First-principles data

Crystal; Space group; Case; Functional; Volume [Å³ per atom]; measured
W5Si3; I4/mcm; at a pressure of 3 GPa; PBEsol; 14.0; -
NbFe2Ni8; C2/m; -; PBEsol; 11.1; -
KNaSrCaI6; R3; -2% uniaxial strain along [11-20]; PBEsol; 42.2; -
MnPd6Au2; C2/m; -; PBEsol; 15.0; -
rosiaite-type MnSb2O6; -; -; PET-OMat-S (machine-learned potential); 12.7; volume 12.16 Å³/atom (298 K, diffraction)
GeH3Br; Cmc21; -; HSE06+D3; 18.7; -
C2H7N3O2; P-1; at a pressure of 4 GPa; HSE06+D3(BJ); 6.9; C2H7N3O2 (P-1) at ambient pressure: volume 7.98 Å³/atom (293 K, diffraction)
SrPbMgH6; P3m1; -; N12; 11.7; -
Ag5InF8; C2/m; -; PBEsol; 15.5; -
Sn4CSi3; Amm2; -; PBEsol; 24.0; -
MnCr2GeS6; R3; R3 order with 75% unlike pairs; r2SCAN; 17.9; -
BiMoN3; Ama2; -; PBEsol; 15.3; -